Q: What does LAK give for MgTiRhGa (F-43m)?
A: The average volume per atom is 15.4 Å3/atom.

Q: What does LAK give for tetragonal Rh$_{3}$NiAl$_{4}$ (P4/mmm, tetragonal)?
A: The average volume per atom is 13.2 Å3/atom.

Task: estimate the MS-B86bl result for Li5AuCu4 (Cmmm).
Answer: average volume per atom 13.4 Å3/atom

Task: estimate the r2SCAN meta-GGA result for Ga7P3As3Sb (R3m).
Answer: average volume per atom 22.5 Å3/atom

Task: estimate the PET-OMat-S+D3(BJ) (machine-learned potential) result for Cd2Zn3S2Te3 (R3m) (+1.6% biaxial strain in the (0001) plane).
Answer: average volume per atom 27.5 Å3/atom

Q: What does vdW-DF2 give for rhombohedral YCoH$_{6}$ (R$\bar{3}$m, rhombohedral)?
A: The average volume per atom is 8.0 Å3/atom.

Q: What does BEEF-vdW give for monoclinic ordered Ba$_{0.5}$Ca$_{0.5}$AgSn (C2, monoclinic)?
A: The average volume per atom is 28.9 Å3/atom.

In experiments on unstrained TeO2 (P41212), the volume is 14.66 Å³/atom (diffraction).
Task: estimate the MACE-MPA-0 (machine-learned potential) result for alpha-TeO2 (P41212) (-1.2% uniaxial strain along [100]).
Answer: average volume per atom 16.1 Å3/atom